Simulation summary

When trigonal AgScPt₂Ga₂ (P-3m1) is calculated with DFT (PBEsol), the formation energy is -0.75 eV per atom.
We ran r2SCAN meta-GGA on monoclinic Cd₂HfZrN₄ (P2/m) (at the lattice parameters of Mg₂HfZrN₄) and found that its shear modulus (Hill average) is 123.2 GPa, its Young's modulus (Hill average) is 327.1 GPa, its Poisson's ratio (Hill average) is 0.327, its longitudinal speed of sound in a polycrystal is 6.897 km/s and its transverse speed of sound in a polycrystal is 3.497 km/s.
We ran MACE-MPA-0 (machine-learned potential) on Ni8Cd (I4/mmm) and found that its elastic constant C44 is 108.3 GPa, its Poisson's ratio (Hill average) is 0.312, its longitudinal speed of sound in a polycrystal is 5.451 km/s, its transverse speed of sound in a polycrystal is 2.847 km/s and its elastic Debye temperature is 416.2 K.
We ran HSE06 hybrid DFT on Ti4Ge2SnPb (P2/m) (remark: without LO-TO splitting) and found that its highest zone-center phonon is 311 cm⁻¹.
When CoAl8 (I4/mmm) is calculated with SevenNet-0 (machine-learned potential), the formation energy is -0.10 eV per atom.
When orthorhombic Zr₄Ga₃Al (Pmm2) is calculated with MS-B86bl, the volume is 19.5 Å³ per atom.
When 1T-PdS2 (P-3m1) is calculated with r²SCAN+D3(BJ), the volume is 17.3 Å³ per atom. Measurements on PdS2 (Pbca) find a volume of 18.99 Å³/atom (diffraction).
When tetragonal CSe₂ (carbon diselenide) (P4₂/mnm) (external pressure of 4 GPa) is calculated with r²SCAN+D3(BJ), the electron effective mass is 0.60 electron masses.